The (010) surface of Pb2SeTe (Pmn21) (12.6 Å film) was studied in HSEsol (remark: doubtful: the cells may differ in a second way, such as a distortion that only some of them made, so their differences needn't come from the stated change), where its calculated band gap Eg equals 1.03 eV. When bulk PbSe0.5Te0.5 (alloy, Fm-3m) is measured, the band gap is 0.3 eV (300 K, optical gap). HfZr2MoC4 (C2/m) was studied in GGA-PBEsol, where its ΔEf equals -0.73 eV per atom.